Computed values

Cd4Hg2S3Se2Te (space group C2), pressure: 4 GPa
functional: PBEsol
remark: without LO-TO splitting
ω_max(Γ): 302 1/cm

Y2Pt3RhAl2 (space group P3m1)
functional: PET-OMat-S (machine-learned potential)
remark: without LO-TO splitting
ω_max(Γ): 297 1/cm

AsScSe (space group I4/mmm)
functional: HSE06
remark: without LO-TO splitting
ω_max(Γ): 231 1/cm

C2CuN3 (space group Cmcm)
functional: SevenNet-l3i5+D3(BJ) (machine-learned potential)
remark: doubtful: it relaxed to a cell whose proportions differ from the given one's by over 8%; without LO-TO splitting
ω_max(Γ): 2415 1/cm
measured: highest zone-centre phonon = 2294 cm⁻¹ (powder, Raman and infrared spectroscopy)